Simulation summary

trigonal Sc$_2$AlN$_3$ (scandium aluminum nitride) in P$\bar{3}$m1, +0.8% uniaxial strain along [0001]; GGA-PBE; strain energy E$_s$ 0.792 meV atom⁻¹; uniaxial stress (tension positive) 3.507 GPa
zinc-blende CdS in F-43m, at 8 GPa; r2SCAN+D3(BJ); cell volume per atom 22.6 Å³ per atom; vs measured: CdS (F-43m) at ambient pressure: volume 24.81 Å³/atom (diffraction)
tetragonal LaNbO$_4$ (lanthanum niobium oxide) in P$\bar{4}$m2; GGA-PBE; ΔH$_f$ -2.83 eV/atom
orthorhombic Sr$_2$TiSnO$_6$ (strontium titanium tin oxide) in Pmm2; HSE; calculated band gap 3.84 eV